DFT results

Within r²SCAN, Zr2CrMn2Fe [C2/m] (remark: doubtful; without LO-TO splitting) is found to have a maximum zone-center phonon frequency (no LO-TO splitting) of 325 cm-1.
TiTa2ZrB4 [No. 25] was studied in GGA-PBEsol (remark: without LO-TO splitting), where its maximum zone-center phonon frequency (no LO-TO splitting) equals 710 cm-1.
Experimentally, unstrained SiC (3-layer polytype, F-43m) has a highest zone-centre phonon of 795 cm⁻¹ (Raman). 4H-carborundum (+1.5% shear strain between [0001] and [1-100]) was studied in GGA-PBEsol (remark: without LO-TO splitting), where its maximum zone-center phonon frequency (no LO-TO splitting) equals 908 cm-1.
Pt2TiSe6 [No. 164] was studied in r2SCAN+D3(BJ) (remark: without LO-TO splitting), where its maximum zone-center phonon frequency (no LO-TO splitting) equals 293 cm-1.
In3GaP3Sb [Pmm2] was studied in GGA-PBEsol (remark: without LO-TO splitting), where its maximum zone-center phonon frequency (no LO-TO splitting) equals 332 cm-1.
Within r²SCAN, Ga3AlPt4Ge4 [No. 215] (-2% uniaxial strain along [001]) (remark: without LO-TO splitting) is found to have a maximum zone-center phonon frequency (no LO-TO splitting) of 284 cm-1.
Within DFT-LDA, mercury monoxide (HgO) [No. 154] (+0.8% uniaxial strain along [0001]) (remark: without LO-TO splitting) is found to have a maximum zone-center phonon frequency (no LO-TO splitting) of 566 cm-1.
InB3Sb2As2 [No. 38] was studied in r²SCAN (remark: without LO-TO splitting), where its maximum zone-center phonon frequency (no LO-TO splitting) equals 609 cm-1.
Within MACE-MPA-0 (machine-learned potential), Co3Fe2Mn [No. 123] (remark: without LO-TO splitting) is found to have a maximum zone-center phonon frequency (no LO-TO splitting) of 258 cm-1.
Within r²SCAN, SnPb5Te6 [No. 12] (+0.75% biaxial strain in the (100) plane) (remark: without LO-TO splitting) is found to have a maximum zone-center phonon frequency (no LO-TO splitting) of 106 cm-1.
Within PET-OMat-S (machine-learned potential), SnMg3Se4 [No. 123] (remark: without LO-TO splitting) is found to have a maximum zone-center phonon frequency (no LO-TO splitting) of 248 cm-1.
Within r²SCAN, LaAuO2 [No. 194] (remark: without LO-TO splitting) is found to have a maximum zone-center phonon frequency (no LO-TO splitting) of 419 cm-1.